Simulation summary

PBE run on CuAgCl₂ in P3m1, no. 156, biaxially strained by +2.4% in the (0001) plane, cell otherwise fixed finished: theoretical energy gap = 0.30 eV
MACE-MPA-0 (machine-learned potential) run on Mg₄PbSe₅ in Imm2, no. 44 finished: enthalpy of formation = -1.07 eV per atom
PBEsol run on Ba₃BPO₃ in P6₃/mmc, no. 194 finished: average volume per atom = 21.6 Å³ per atom [expt.: volume 22.13 Å³/atom (diffraction)]
PET-OMat-S (machine-learned potential) run on AlN, sheet, +1.6% biaxial strain in its plane finished: lowest optical-branch frequency at the BZ center (negative for an imaginary mode) = 392.9 cm⁻¹
r²SCAN run on Ni₃Co₂Fe in P4mm, no. 99 (remark: doubtful: it includes the strain energy of another functional's geometry) finished: enthalpy of formation = -0.02 eV per atom
PBEsol run on Mg3ZnO4 in P4/mmm (remark: doubtful: it includes the strain energy of another functional's geometry) finished: total-energy difference E − E_R3̄m = -2.76 meV/atom
PBE run on Pb₃GeSi₆ in R3m, no. 160 (remark: doubtful) finished: average DOS within approximately ±0.2 eV of the Fermi level = 0.126 states/eV per atom
PBE run on ordered Ta₅Ge₁.₅Si₁.₅ in Fmm2, no. 42 finished: enthalpy of formation = -0.46 eV per atom
rev-vdW-DF2 run on AuS2 in Fmmm finished: average volume per atom = 21.9 Å³ per atom
PW91 run on HfVS₂Se₂, 2D sheet, uniaxially strained by +2% along a shortest lattice vector finished: net spin moment = 0.18 μB per atom
PBE run on MoGe in P213 finished: average DOS within approximately ±0.2 eV of the Fermi level = 0.756 states/eV per atom
PBE0@PBE run on ordered Ge₀.₅Si₀.₅O₂ in Cmmm, no. 65 finished: theoretical energy gap = 5.80 eV
PBE run on Ru₃Mo in P3m1, no. 156, +1% axial strain in the [0001] direction finished: average volume per atom = 14.4 Å³ per atom
PET-MAD-S 1.6 (machine-learned potential) run on Nb₃ZrSi₄ in Pm, no. 6 finished: average volume per atom = 15.8 Å³ per atom
GW (G0W0 from PBE) run on LiSbTe2 in R-3m finished: theoretical energy gap = 1.07 eV
PET-MAD-S 1.6 (machine-learned potential) run on L12 Co₃Ta in Pm3̄m, no. 221, at p = 3 GPa finished: average volume per atom = 11.5 Å³ per atom [expt.: Co3Ta (Pm-3m) at ambient pressure: volume 12.36 Å³/atom (diffraction)]
LDA run on CaVS3 in P4mm, spins alternating (001) planes finished: net spin moment = 0.00 μB per atom
PBE run on In₃La in Pm3̄m, no. 221 finished: average volume per atom = 27.8 Å³ per atom
PBE run on Sn₂CGe in P4̄m2, no. 115 finished: density ρ = 5.916 g/cm3, mean nearest-neighbour distance = 2.385 angstrom, cell parameter a = 3.963 angstrom, c = 5.756 angstrom, average Sn-site bond length (2 nearest neighbors) = 2.313 angstrom
PBE+U run on ZnMnPO5 in C2/c finished: average volume per atom = 11.8 Å³ per atom
r²SCAN run on TiSiO₄ in P2, no. 3, -3.6% uniaxial deformation along [010], cell otherwise fixed finished: elastic strain energy = 7.208 meV/atom, stress along the uniaxial loading direction (positive for tension) = -3.322 GPa
PBEsol run on Mo2S3Se, sheet finished: mean in-plane stiffness (2D Young's modulus) = 128.6 N/m
PBE run on TiCaO₃ in Amm2, no. 38 finished: density ρ = 3.767 g/cm3, mean nearest-neighbour distance = 1.974 angstrom, cell parameter a = 3.862 angstrom, lattice parameter b = 5.497 angstrom, c = 5.645 angstrom, average Ca-site bond length (12 nearest neighbors) = 2.788 angstrom [expt.: TiCaO3 (Pnma): density 4 g/cm³]
PET-OMat-S (machine-learned potential) run on κ-AlFe₃C, +1.5% axial strain in the [001] direction finished: average volume per atom = 10.5 Å³ per atom
PBE run on Al₃GaAs₃Sb in Imm2, no. 44 (remark: doubtful: it includes the strain energy of another functional's geometry) finished: enthalpy of formation = -0.36 eV per atom
PBEsol+U run on VS2, sheet, +2% biaxial strain in its plane finished: net spin moment = 0.33 μB per atom
PBE run on AlGa₄AsPSb₃ in P1, no. 1 finished: relative energy taking the P1 atomic ordering with 80% unlike-species pairs as zero = 3.903 meV/atom
HSE06 run on Ga₂InP₂As in P3m1, no. 156, at p = 6 GPa finished: theoretical energy gap = 1.41 eV
r²SCAN run on Ta3Ti2V2C7 in R-3m finished: average DOS within approximately ±0.4 eV of the Fermi level = 0.336 states/eV per atom
WC run on Cu₂CsBr₃ in Cmcm, no. 63 (remark: doubtful: it relaxed to a cell whose proportions differ from the given one's by over 8%) finished: effective mass of electrons = 0.31 m₀
PET-OMAD-S (machine-learned potential) run on SiSn in P-3m1 finished: average volume per atom = 26.5 Å³ per atom
PBEsol run on AlGaAsSb in P3m1, no. 156, at p = 4 GPa finished: cell parameter a = 4.080 angstrom, c = 26.94 angstrom, density ρ = 5.016 g/cm3, mean nearest-neighbour distance = 2.478 angstrom, min. As–1NN distance = 2.417 angstrom, longest As bond length in the first coordination shell = 2.469 angstrom